In experiments on InGaS3 (P61), the band gap is 2.73 eV (imaging spectroscopic ellipsometry). GW (G₀W₀@PBE) predicts that InGaS3 (Cm) has a computed lowest direct band-gap energy E_dir of 2.189 eV.